magnesite (MgCO3) | r2SCAN meta-GGA | E_f: -2.2 eV/atom; vs experimental value: formation enthalpy = -2.272 eV/atom (trigonal)
Na2CdGe2S6 [Cc] | r2SCAN meta-GGA | calculated E_gap: 2.8 eV
cubic TaN | r2SCAN0 | atomic volume: 10 Å3/atom; vs experimental value: TaN (P6/mmm): volume = 11.28 Å³/atom (diffraction)
gamma TiAl | revPBE | lattice parameter a: 2.841 angstrom | lattice constant c: 4.096 angstrom; vs experimental value: TiAl (tetragonal P4/mmm): a = 2.826, c = 4.074 Å (phase in multiphase Dy-doped Ti-Al alloy, XRD Rietveld refinement)
bct In | SCAN | lattice parameter a: 3.157 angstrom | lattice constant c: 5.231 angstrom; vs experimental value: a = 3.25, c = 4.95 Å (tetragonal)
ZrB12 [Fm-3m] | rev-vdW-DF2 | elastic tensor component C33: 437 GPa | elastic tensor component C44: 253 GPa | elastic tensor component C66: 253 GPa; vs experimental value: C44 = 265 GPa (low-temperature measurement)
Bi2MnTe4 [R-3m] | PBEsol, harmonic, on the crystal relaxed again in that (remark: without LO-TO splitting) | maximum zone-center phonon frequency (no LO-TO splitting): 152 cm^-1
V2CAs [P63/mmc] | r2SCAN+D4 | magnetization M: 0.0 μ_B/atom
CdCl2-type CoCl2 | RPBE (remark: it relaxed far from the starting structure; of the electrons alone, at long wavelengths) | refractive index (RI): 1.97 | birefringence: 0.671; vs experimental value: refractive index = 1.51 (at 630 nm)
Ba2GaSe4 [P21/c] | r2SCAN meta-GGA | lattice parameter a: 13.313 angstrom | lattice constant c: 20.857 angstrom | interaxial angle β: 104.34 degrees; vs experimental value: a = 13.239, b = 6.431, c = 20.643 Å (single crystal, single-crystal X-ray diffraction, on the paper's own axes)
1T-SnSe2 [P-3m1] | HSEsol | calculated E_gap: 1.3 eV; vs experimental value: band gap = 1.0 eV (n-type)
KTA (KTiO(AsO4)) | r2SCAN+D4 | lattice parameter a: 13.098 angstrom | b: 6.565 angstrom | lattice constant c: 10.748 angstrom; vs experimental value: a = 13.103, b = 6.558, c = 10.746 Å (293 K, diffraction, on the paper's own axes)